CoNi3 (I4/mmm), +3% uniaxial strain along [001]; EAM (force field); energy relative to the unstrained cell 4.027 meV/atom; uniaxial stress, positive in tension 3.995 GPa
Cs₃BiSbBr₉ (P3m1), uniaxially strained by +1.2% along [1-100]; PBE; hole mass (harmonic mean over directions) 1.424 m_e; energy relative to the unstrained cell 0.155 meV/atom; uniaxial stress, positive in tension 0.123 GPa
MoReTe₄ (P-6m2); r2SCAN; density of states within about 0.2 eV of the Fermi level 0.318 states/eV per atom; spin polarisation near the Fermi level 78.81 %; largest spin moment on one atom 1.009 μB
zinc blende beryllium oxide; PBEsol (remark: without LO-TO splitting); highest zone-center phonon frequency 719 cm⁻¹ [experiment: BeO (bromellite, P63mc): highest zone-centre phonon 1097 cm⁻¹ (Raman)]
PbGeCTe (R3m); rVV10; density 6.133 g/cm³; mean distance to the nearest neighbour 2.250 Å; lattice constant a 3.970 Å; mean distance from the Ge site to its first shell of neighbours 1.876 Å
Ti₄CoAl₇ (Imm2), (001) plane strained biaxially by -4.5%, remaining dimensions unchanged; SCAN; density of states within about 0.4 eV of the Fermi level 0.505 states/eV per atom
InGaAlN3 (Cc); SevenNet-0+D3(BJ) (machine-learned potential); lowest optical phonon at the zone centre (negative if imaginary) 119.4 cm⁻¹
Co2IrAg (Pmm2); PBEsol; density 13.15 g/cm³; mean distance to the nearest neighbour 2.544 Å; lattice constant a 2.662 Å; lattice constant b 4.186 Å; lattice constant c 4.736 Å; mean distance from the Ir site to its 12 nearest neighbours 2.629 Å
SiGe3 (R3m); PBEsol; density 4.603 g/cm³; mean distance to the nearest neighbour 2.419 Å; lattice constant a 3.974 Å; lattice constant c 19.46 Å; mean distance from the Si site to its 4 nearest neighbours 2.419 Å
fluorite-type yttrium dihydride; r2SCAN; density 4.299 g/cm³; mean distance to the nearest neighbour 2.251 Å; lattice constant a 5.198 Å; mean distance from the Y site to its 8 nearest neighbours 2.251 Å [experiment: density 4.41 g/cm³, a = 5.205 Å]
ordered In₀.₅Al₀.₅N (Cm); PBE; hole mass (harmonic mean over directions) 0.500 m_e
Hf₂ZrNbO₈ (R3m); SevenNet-0 (machine-learned potential); lowest optical phonon at the zone centre (negative if imaginary) 77.09 cm⁻¹
Sn₂BiTaO₆ (Pmm2); SevenNet-0 (machine-learned potential); formation energy -1.73 eV per atom
ordered TiSe₁.₅Te₀.₅ (P-3m1); rSCAN; density of states within about 0.4 eV of the Fermi level 0.347 states/eV per atom
SnHf₅N₈ (R-3m), -1% biaxial strain parallel to (0001); MACE-MPA-0 (machine-learned potential); energy relative to the unstrained cell 2.813 meV/atom; mean in-plane stress, positive in tension -3.432 GPa
NaBiSe₂ (R-3m); PBE0@PBE; calculated smallest direct gap 2.423 eV